With PET-OMat-S (machine-learned potential), we obtain for Cu2ZnSiS3Te (No. 38) (Cm-ordered, unlike-pair fraction 42%) an isotropic aggregate VS of 2.575 km/s and a Debye temperature from elastic constants of 314.3 K.

Calculations on cubic perovskite lanthanum aluminium oxide with r²SCAN+D3(BJ) yield a volume per atom of 11 A^3/atom. As measured, it has a volume of 11.08 Å³/atom (diffraction).

With r2SCAN, we obtain for Mn2IrCo2PdGa2 (No. 115) (biaxially strained by -1.2% in the (001) plane) a volume per atom of 13 A^3/atom.

Calculations on Pd3TaTeSe7 (No. 6) (uniaxial ε_[001] = +2.4%, ε⊥ = 0) with HSE06+D3(BJ) yield a DOS near EF (about ±0.4 eV) of 0.299 states/eV per atom, a ΔE vs. the undeformed cell of 3.972 meV atom⁻¹ and an axial stress under uniaxial loading (tensile positive) of 2.552 GPa.

With HSE06, we obtain for Al4N2AsSb (No. 115) (remark: doubtful: it includes the strain energy of another functional's geometry) a heat of formation of -0.5 eV atom⁻¹.

With LDA, we obtain for Co3Pd5 (No. 123) (biaxially strained by +3% in the (001) plane) a total magnetic moment per atom of 0.9 μB/atom.

Calculations on ordered Ta1.25Nb0.75MnIn (No. 107) (7.5 GPa) with r2SCAN yield a theoretical electronic band gap of 0.0 eV.

Calculations on C18H12Cl4 (P-1) with rVV10 (remark: doubtful: the cell isn't fully relaxed) yield a volume per atom of 12 A^3/atom.